First-principles data

We ran MACE-MPA-0 (machine-learned potential) on Pb4CGe3 (P-4m2) (+3% biaxial strain in the (001) plane) and found that its volume is 28.7 A^3/atom.
We ran RPA@r2SCAN on triclinic CsK3H4O4 (P1) (remark: doubtful: it includes the strain energy of another functional's geometry) and found that its ΔH_f is -1.42 eV per atom.
We ran PET-MAD-S 1.6 (machine-learned potential) on trigonal CdZn3Se2Te2 (P3m1) and found that its elastic modulus C44 is 17.30 GPa, its Poisson's ratio from the Hill-averaged bulk and shear moduli is 0.308, its longitudinal wave speed c_L in a polycrystal is 3.720 km/s, its transverse elastic wave velocity in the polycrystal is 1.958 km/s and its θ_D^el is 217.0 K.
When beta-TaNO is calculated with HSE06, the calculated minimum vertical band gap is 3.331 eV. As measured, it has a smallest direct gap of 2.67 eV (powder, optical).
When GeO2 (Pa-3) is calculated with HISS, the highest phonon frequency at q = 0 for the cell used in the calculation is 768.7 1/cm.
We ran r²SCAN on tetragonal WPd2Ag (P4/mmm) (ε_biax = +0.75% in the (001) plane) (remark: without LO-TO splitting) and found that its maximum zone-center phonon frequency (no LO-TO splitting) is 207 1/cm.
When tetragonal Ca2HgNAs (P4/mmm) is calculated with HSE06, the volume is 20.4 A^3/atom.
We ran r2SCAN+rVV10 on monoclinic BaMnSO (P2_1/m) (ε_biax = -1% in the (010) plane) and found that its volume is 19.5 A^3/atom.
When cubic TaRuAs (F-43m) is calculated with DSH, the calculated minimum vertical band gap is 1.645 eV.
When rhombohedral La2CoSn (R3m) is calculated with HSE06, the volume is 27.2 A^3/atom.
We ran r²SCAN on tetragonal WNi4 (I4/m) and found that its basal-plane ρ_e-ph at 300 K is 32.96 uOhm cm, its phonon-limited resistivity along the c axis at 300 K is 18.72 uOhm cm, its dimensionless electron–phonon coupling λ_el-ph is 0.226 and its electron MFP at 300 K is 5.173 nm.
We ran r2SCAN+SOC on hexagonal NbPd3 (P6_3/mmc) and found that its DOS near E_F (about ±0.2 eV) is 0.530 states/eV per atom.